According to PET-OMat-S (machine-learned potential), Mg2Ni [I4/mcm] has an energy of formation of -0.16 eV/atom. Measurements on Mg2Ni (P6222) find a formation enthalpy of -36.3 kJ/mol (calorimetry).
According to DFT-r2SCAN, alpha-silver antimony sulfide [C2/c] ((100) biaxial strain, ε = +2.4%) has a theoretical smallest direct gap of 1.735 eV. As measured, unstrained AgSbS2 (miargyrite, C2/c) has a band gap of 1.7 eV.
At the SevenNet-0 (machine-learned potential) level, Mn$_2$IrCo$_2$CuAl$_2$ [Fmm2] shows a volume of 12.7 Å³/atom.
At the PET-OMat-S (machine-learned potential) level, MgPb$_2$SSe$_2$ [Cmc2$_1$] shows an energy of formation of -0.77 eV/atom.
At the rVV10+SOC level, Y2LuHf3Ir6 [Immm] shows a volume of 19.0 Å³/atom.
According to LAK, Ga$_4$AlAs$_3$Sb$_2$ [Imm2] has a hole mass (harmonic mean over directions) of 0.148 m_e.
According to DFT-r2SCAN, ordered Mo$_{1.5}$W$_{1.5}$Si [R32] ((0001) biaxial strain, ε = +2%) has a strain normal to the (0001) plane of -1.670 %.
According to DFT-HSE06, Rb$_2$AgCrI$_6$ [P$\bar{3}$m1] (collinear AFM, moments changing sign from one (10$\bar{1}$0) plane to the next) has a theoretical band gap of 1.68 eV.
At the DFT-r2SCAN level, In4NPSb2 [R3m] shows a density of states within about 0.2 eV of the Fermi level of 0.127 states/eV per atom.
According to r2SCAN+rVV10, C$_{10}$H$_6$Se$_2$ [P$\bar{1}$] (at 1.5 gigapascals) has a mean electron mass of 1.14 m_e.
According to DFT-r2SCAN, Zr$_6$IrSb$_2$ [P$\bar{6}$2m] ((0001) biaxial strain, ε = +2.4%) has a lattice constant a of 8.064 Å, a lattice constant c of 3.597 Å, a density of 8.059 g/cm³, a mean distance to the nearest neighbour of 2.889 Å, a shortest distance from Ir to its first shell of neighbours of 2.697 Å and a longest distance from Ir to its first shell of neighbours of 2.697 Å.
According to HSE06+D3, C$_6$H$_7$FO$_3$ [P1] (at 4 gigapascals) has a theoretical band gap of 6.81 eV.
At the PET-OMAD-S (machine-learned potential) level, Y$_4$Pt$_3$Ga [Pmm2] ((001) biaxial strain, ε = -1%) shows an energy relative to the unstrained cell of 1.585 meV/atom and a mean in-plane stress, positive in tension of -1.183 GPa.
According to PBEsol+D3(BJ), MgHg$_2$S$_3$ [Cc] (+1.2% axial strain in the [010] direction) has an energy relative to the unstrained cell of 0.396 meV/atom and a uniaxial stress, positive in tension of 0.435 GPa.
According to DFT-r2SCAN, CuFe3PtNi [Pmm2] (at 2.5 GPa) has a net moment of 1.62 μB/atom.
According to rSCAN, scandium disilicide [P6/mmm] has a density of states within about 0.2 eV of the Fermi level of 0.569 states/eV per atom and a mean Fermi velocity of 6.494 10⁵ m/s.